Calculated properties

MnCu4Hg5 (space group No. 123) (-2.4% biaxial strain in the (001) plane) was studied in r2SCAN meta-GGA, where its near-Fermi-level density of states (DOS, window half-width ≈ 0.2 eV) equals 0.301 states/eV per atom, its spin polarization P close to the Fermi level equals -8.39 %, its maximum local spin moment equals 4.119 μ_B and its average in-plane normal stress (+ tensile, − compressive) equals -1.974 GPa.
Within r²SCAN+D3(BJ), cuprous telluride (Cu2Te) (space group No. 63) is found to have a near-Fermi-level density of states (DOS, window half-width ≈ 0.2 eV) of 0.403 states/eV per atom, a G_H of 12.96 GPa, a Hill Young's modulus E_H of 34.15 GPa, a ΔE relative to C2/m of 81.50 meV/atom and a ν (Hill average) of 0.318.
Mn2HfZr2S8 (space group No. 12) was studied in OFR2, where its total magnetic moment per atom equals 0.76 μB/atom.
Hf2CuCo3 (space group P63/mmc) was studied in r2SCAN meta-GGA, where its near-Fermi-level density of states (DOS, window half-width ≈ 0.4 eV) equals 0.773 states/eV per atom, its spin polarization P close to the Fermi level equals -23.67 % and its maximum local spin moment equals 1.493 μ_B.
BaHfPd2Sb2 (space group P-3m1) was studied in vdW-DF-cx, where its near-Fermi-level density of states (DOS, window half-width ≈ 0.2 eV) equals 0.360 states/eV per atom.
FeMnCo2Pt8 (space group No. 162) was studied in r2SCAN meta-GGA, where its mean atomic volume equals 14.4 Å³/atom.
MgAg2SnSe4 (space group No. 121) (+0.75% biaxial strain in the (110) plane) was studied in HSE06 hybrid DFT, where its lattice parameter a equals 5.945 Å, its lattice constant c equals 12.58 Å, its crystallographic density D_x equals 5.038 g cm⁻³, its average nearest-neighbour interatomic distance equals 2.588 Å, its min. Se–1NN distance equals 2.552 Å and its maximum distance from Se to its first-shell neighbors equals 2.673 Å.
Within r²SCAN+rVV10, ZrMo2SnSe8 (space group No. 10) (at 1 GPa) is found to have a maximum distance from Mo to its first-shell neighbors of 2.590 Å and a relative change in volume ΔV/V_0 of -2.589 %.
Within PBEsol+D3(BJ), zinc-blende beryllium sulphide (space group No. 216) (-1% biaxial strain in the (001) plane) is found to have a mean atomic volume of 13.7 Å³/atom.
Within DFT (PBEsol), CaGe2O5 (space group No. 2) is found to have a hole effective mass (harmonic mean over directions) of 2.711 m₀ and a median optical excitation energy of 9.466 eV.
Within DFT (PBEsol), Co3Zn (space group No. 44) (on the lattice of Rh3Zn) is found to have a total magnetic moment per atom of 1.23 μB/atom.
Within rVV10, C3H5ClN2S (space group No. 14) is found to have a heat of formation of -0.18 eV atom⁻¹.
La2Co2PbGe3Si2 (space group No. 46) was studied in HSE06 hybrid DFT, where its calculated electronic band gap equals 0.00 eV.
Within MACE-MPA-0+D3(BJ) (machine-learned potential), In4Ga2Te3Se3 (space group P3m1) (at 8 GPa) is found to have a mean atomic volume of 25.5 Å³/atom.
RhAuCu4 (space group No. 47) (+1.5% biaxial strain in the (001) plane) was studied in DFT (PBEsol), where its mean atomic volume equals 13.1 Å³/atom.
Au2Cu2O3 (space group No. 141) (on the lattice of Ag2Cu2O3) was studied in r2SCAN meta-GGA, where its spin polarization P close to the Fermi level equals -3.52 %.
Mg3LiAg2 (space group No. 123) was studied in SevenNet-0 (machine-learned potential), where its incompressibility equals 44 GPa.
Ag7Pb3 (space group C2/m) (at 7.5 GPa) was studied in HSE06 hybrid DFT, where its near-Fermi-level density of states (DOS, window half-width ≈ 0.2 eV) equals 0.260 states/eV per atom.
Mn4FeNi3 (space group No. 47) was studied in BEEF-vdW, where its total magnetic moment per atom equals 2.10 μB/atom.
Within rVV10, C24H16F4I2N2 (space group No. 2) (-1.2% uniaxial strain along [010]) is found to have a lattice parameter a of 6.943 Å, a b-axis lattice constant of 9.027 Å, a lattice constant c of 10.29 Å, a crystallographic density D_x of 2.061 g cm⁻³, an average nearest-neighbour interatomic distance of 1.244 Å and a min. C–1NN distance of 1.088 Å. In the lab, C24H16F4I2N2 (P-1) shows a = 6.899, b = 9.007, c = 10.535 Å (single crystal, 173 K, single-crystal X-ray diffraction, on the paper's own axes).
Within DFT-LDA, ZrTi3Ge2 (space group No. 42) is found to have a near-Fermi-level density of states (DOS, window half-width ≈ 0.2 eV) of 0.615 states/eV per atom.
Within TPSS, Ti4Pd3Pt (space group No. 42) (remark: doubtful: it includes the strain energy of another functional's geometry) is found to have a heat of formation of -0.63 eV atom⁻¹.
Within DFT (PBEsol), Eu3SnZnTe5 (space group No. 160) is found to have a lattice parameter a of 4.399 Å, a lattice constant c of 54.51 Å, a crystallographic density D_x of 6.969 g cm⁻³, an average nearest-neighbour interatomic distance of 3.097 Å, a min. Eu–1NN distance of 3.167 Å and a maximum distance from Eu to its first-shell neighbors of 3.201 Å.
MgNi2Zn3Si2 (space group P3m1) was studied in PET-OMat-S (machine-learned potential), where its G_H equals 56.40 GPa, its Hill Young's modulus E_H equals 143.2 GPa, its elastic stiffness c11 equals 222.9 GPa, its elastic stiffness c12 equals 95.71 GPa, its elastic stiffness c13 equals 47.59 GPa and its elastic stiffness c33 equals 142.6 GPa.